Simulation summary

[PBEsol] K2S (space group Fm-3m): shear modulus (VRH average) = 10.13 GPa, isotropic Young's modulus in the Voigt–Reuss–Hill (VRH) scheme = 26.12 GPa, c11 = 36.72 GPa, c12 = 12.70 GPa, c44 = 9.04 GPa
[PBEsol] rhombohedral KScO₂ (space group R-3m, #166): shear modulus (VRH average) = 67.49 GPa, isotropic Young's modulus in the Voigt–Reuss–Hill (VRH) scheme = 167.3 GPa, c11 = 230.8 GPa, c12 = 64.29 GPa, c13 = 42.60 GPa
[PBEsol] perovskite potassium metatantalate: shear modulus (VRH average) = 128.9 GPa, isotropic Young's modulus in the Voigt–Reuss–Hill (VRH) scheme = 319.3 GPa, ν_H = 0.239, longitudinal sound speed in the polycrystalline material = 7.323 km s⁻¹, aggregate shear-wave velocity V_S = 4.290 km s⁻¹ [observed: shear modulus = 124 GPa, Young's modulus = 316 GPa, Poisson's ratio = 0.27]
[PBEsol] cubic lithium magnesium nitride (LiMgN) (space group F-43m, #216): shear modulus (VRH average) = 84.80 GPa, isotropic Young's modulus in the Voigt–Reuss–Hill (VRH) scheme = 199.4 GPa, c11 = 268.5 GPa, c12 = 19.57 GPa, c44 = 65.29 GPa
[PET-OMAD-S (machine-learned potential)] RbKTe (space group F-43m): shear modulus (VRH average) = 6.17 GPa, isotropic Young's modulus in the Voigt–Reuss–Hill (VRH) scheme = 15.80 GPa, highest Γ-point phonon frequency of the simulation cell = 94.27 1/cm, energy relative to the composition-weighted average of K₂Te and Rb₂Te in their Fm-3m forms = 6.147 meV/atom, ν_H = 0.280, longitudinal sound speed in the polycrystalline material = 2.615 km s⁻¹
[PET-OMAD-S (machine-learned potential)] zinc-blende carborundum: shear modulus (VRH average) = 173.5 GPa, isotropic Young's modulus in the Voigt–Reuss–Hill (VRH) scheme = 409.3 GPa, c11 = 370.3 GPa, c12 = 134.1 GPa, c44 = 224.6 GPa, ν_H = 0.179 [observed: shear modulus = 191 GPa (β), Young's modulus = 400 GPa (β, ceramic), C11 = 390 GPa (cubic), C12 = 142 GPa (cubic), C44 = 236 GPa, Poisson's ratio = 0.17 (3C, 298 K, isotropic aggregate average from single-crystal elastic constants)]
[PET-OMAD-S (machine-learned potential)] tetragonal ordered In₀.₇₅Al₀.₂₅Sb (space group P-4m2, #115): shear modulus (VRH average) = 21.26 GPa, isotropic Young's modulus in the Voigt–Reuss–Hill (VRH) scheme = 54.76 GPa, c11 = 74.78 GPa, c12 = 17.12 GPa, c13 = 35.18 GPa, c33 = 62.66 GPa
[PET-OMAD-S (machine-learned potential)] B1 lanthanum monophosphide: shear modulus (VRH average) = 19.05 GPa, isotropic Young's modulus in the Voigt–Reuss–Hill (VRH) scheme = 52.05 GPa, c11 = 147.8 GPa, c12 = 23.51 GPa, c44 = 6.11 GPa, highest Γ-point phonon frequency of the simulation cell = 167.1 1/cm
[PBEsol] trigonal BeZnS₂ (space group P3m1, #156), +1.5% biaxial strain in the (0001) plane: shear modulus (VRH average) = 43.18 GPa, isotropic Young's modulus in the Voigt–Reuss–Hill (VRH) scheme = 109.5 GPa, c11 = 131.8 GPa, c12 = 50.33 GPa, c13 = 41.87 GPa
[PBE] rock-salt sodium iodide: shear modulus (VRH average) = 8.58 GPa, isotropic Young's modulus in the Voigt–Reuss–Hill (VRH) scheme = 21.76 GPa, c11 = 31.16 GPa, c12 = 7.95 GPa, c44 = 6.99 GPa, highest Γ-point phonon frequency of the simulation cell = 116.9 1/cm [observed: shear modulus = 8.59 GPa, Young's modulus = 22 GPa, C11 = 30.35 GPa (NaCl type, single crystal, 298 K, adiabatic), C12 = 8.8 GPa (295 K), C44 = 7.3 GPa (NaCl type, single crystal, 298 K)]
[PBEsol] aluminium arsenide (AlAs): shear modulus (VRH average) = 39.41 GPa, isotropic Young's modulus in the Voigt–Reuss–Hill (VRH) scheme = 100.1 GPa, c11 = 107.8 GPa, c12 = 54.60 GPa, c44 = 51.27 GPa, ν_H = 0.270 [observed: shear modulus = 44 GPa, Young's modulus = 116 GPa, C11 = 120.2 GPa, C12 = 57.2 GPa (zinc blende, 300 K), C44 = 57.2 GPa (zinc blende, 300 K), Poisson's ratio = 0.27]
[PBEsol] alpha-dilithium oxide: shear modulus (VRH average) = 71.05 GPa, isotropic Young's modulus in the Voigt–Reuss–Hill (VRH) scheme = 166.0 GPa, c11 = 209.3 GPa, c12 = 20.34 GPa, c44 = 58.63 GPa [observed: Young's modulus = 140 GPa (ceramic), C11 = 202 GPa (300 K, inelastic neutron scattering), C12 = 21.5 GPa (300 K, inelastic neutron scattering), C44 = 67 GPa]
[PBEsol] tetragonal strontium molybdate(VI): shear modulus (VRH average) = 33.64 GPa, isotropic Young's modulus in the Voigt–Reuss–Hill (VRH) scheme = 87.31 GPa, c11 = 120.2 GPa, c12 = 61.89 GPa, c13 = 46.10 GPa [observed: shear modulus = 36.37 GPa (298 K, Hill average from single-crystal elastic constants, ultrasonic pulse), Young's modulus = 87 GPa, C11 = 119 GPa (tetragonal, single crystal, 298 K), C12 = 62 GPa (ultrasound velocities), C13 = 48 GPa (ultrasound velocities)]
[PBEsol] trigonal SrGaSiH (space group P3m1, #156): shear modulus (VRH average) = 45.31 GPa, isotropic Young's modulus in the Voigt–Reuss–Hill (VRH) scheme = 106.9 GPa, c11 = 154.5 GPa, c12 = 35.96 GPa, c13 = 24.43 GPa
[PET-OMAD-S (machine-learned potential)] α-caesium chloride (space group Pm-3m, #221), at 6 GPa: shear modulus (VRH average) = 22.96 GPa, isotropic Young's modulus in the Voigt–Reuss–Hill (VRH) scheme = 59.15 GPa, c11 = 68.33 GPa, c12 = 35.64 GPa, c44 = 28.83 GPa, ν_H = 0.288 [observed: CsCl (CsCl structure, Pm-3m) at ambient pressure: C44 = 8 GPa (single crystal, 298 K, adiabatic, ultrasonic); CsCl (CsCl type, Pm-3m) at ambient pressure: C12 = 8.82 GPa (single crystal, 298 K); CsCl (Pm-3m) at ambient pressure: Young's modulus = 25 GPa, C11 = 36.44 GPa (single crystal, 298 K); CsCl (cubic, Pm-3m) at ambient pressure: shear modulus = 10 GPa (polycrystal, 293 K), Poisson's ratio = 0.27 (293 K, polycrystal average from single-crystal data)]
[PBEsol] rock-salt caesium bromide (space group Fm-3m, #225): shear modulus (VRH average) = 5.71 GPa, isotropic Young's modulus in the Voigt–Reuss–Hill (VRH) scheme = 14.88 GPa, c11 = 29.99 GPa, c12 = 3.85 GPa, c44 = 3.03 GPa [observed: CsBr (CsCl structure, Pm-3m): Young's modulus = 22.39 GPa (polycrystal, 298 K, Voigt-Reuss-Hill average of single-crystal constants, from single-crystal elastic constants); CsBr (cubic, Pm-3m): shear modulus = 8.8 GPa (polycrystal, 293 K)]